Computed values

Compound  Symmetry  measured  Method  Sound velocity, longitudinal [km s⁻¹]  Shear-wave speed [km s⁻¹]  Debye temperature (Θ<sub>D</sub>) [K]
zinc-blende HgSe  F-43m  Debye temperature 151 K (zincblende, from elastic constants, low-temperature limit)  revPBE+D3  2.82  1.16  125
rock-salt NbC  Fm-3m  Debye temperature 742 K (from elastic constants, per gram-atom of alloy)  RPBE  8.53  5.10  743
monoclinic GaTe  C2/m  Debye temperature 158 K (monoclinic)  r²SCAN+rVV10  2.85  1.66  166
rock-salt RbI  Fm-3m  longitudinal speed of sound 2.245 km/s (298 K), transverse speed of sound 1.179 km/s (NaCl structure, polycrystal, derived from elastic constants and density, VRH average), Debye temperature 106 K (NaCl type, calorimetric)  r²SCAN+D4  2.34  1.27  107
ThCr2Si2-type LaPd<sub>2</sub>As<sub>2</sub>  -  Debye temperature 261 K (calorimetric, low-temperature specific heat)  PBE  4.25  2.08  256
cubic Rh  Fm-3m  longitudinal speed of sound 6190 m/s, or 6.19 km/s, transverse speed of sound 3470 m/s, Debye temperature 480 K (compiled low-temperature limit)  BEEF-vdW  5.95  3.43  465
Ca<sub>3</sub>Al<sub>2</sub>Si<sub>3</sub>O<sub>12</sub> garnet  -  longitudinal speed of sound 9.33 km/s (from the bulk and shear moduli), transverse speed of sound 5.43 km/s (grossular, 298 K, Voigt-Reuss-Hill average), Debye temperature 824 K (grossular garnet, 300 K)  revTPSS  9.12  5.34  805
zinc-blende GaP  F-43m  longitudinal speed of sound 6.33 km/s, transverse speed of sound 3.75 km/s, Debye temperature 444 K (from elastic constants)  SCAN  6.30  3.67  443